Calculated properties

O8 Ti1 Zr3 in I-42m, #121, +1.6% biaxial strain in the (001) plane, other dimensions held by hybrid DFT (HSE06) => calculated lowest direct band-gap energy E_dir 5.106 eV
Ag2 Al1 Au1 in P4/mmm, #123 by DFT (r2SCAN) => elastic tensor component C13 104.8 GPa, elastic tensor component C33 131.3 GPa, elastic tensor component C44 38.82 GPa, Poisson's ratio (Voigt–Reuss–Hill average) 0.380, longitudinal sound velocity v_l (polycrystalline) 3.817 km/s, aggregate shear-wave velocity V_S 1.679 km/s
Mo1 O8 W1 Zr1 in Cm, #8, +0.75% uniaxial strain along [010] by GLLB-SC => calculated lowest direct band-gap energy E_dir 5.078 eV
C₈H₉NTe in P-1, #2 by rVV10 => atomic volume 11 Å3/atom
perfluoropentacene (C₂₂F₁₄) in C2/m, #12 by optPBE-vdW => calculated band gap 2.1 eV [measured: C22F14 (P21/c): band gap = 2.5 eV (film, 10 nm)]
wurtzite gallium arsenide, +5.4% shear strain between [0001] and [1-100] by PBEsol+D3(BJ) => calculated band gap 0.5 eV [measured: unstrained GaAs (phase not stated): band gap = 1.42 eV (298 K, direct, intrinsic)]
Cs2 Sc1 Se4 Y1 in P-3m1, #164, +3.6% biaxial strain in the (11-20) plane by DFT (PBEsol) => atomic volume 31 Å3/atom
Co6PtGe4 in P3m1 by DFT (PBEsol) => aggregate shear-wave velocity V_S 2.108 km/s, elastic Debye temperature θ_D 304.2 K
Cu2 Ge1 P1 Y1 in I4mm, #107 by hybrid DFT (HSE06) (remark: without LO-TO splitting) => top zone-centre optical mode 368 cm-1
Rb2BaIrO4 in P-4m2 by DFT (PBEsol) => atomic volume 18 Å3/atom
KZnCoH6 in P312, at 10 GPa by DFT (PBEsol) => unit cell dimension a 4.282 Å, cell parameter along the c axis 4.897 Å, mass density 3.619 g/cm³, average nearest-neighbour interatomic distance 1.622 Å, distance from potassium to the closest atom in its first coordination shell 2.241 Å, maximum first-shell bond length around potassium 2.241 Å
K5 P2 Rb1 in P3m1, #156 by hybrid DFT (HSE06) => atomic volume 36 Å3/atom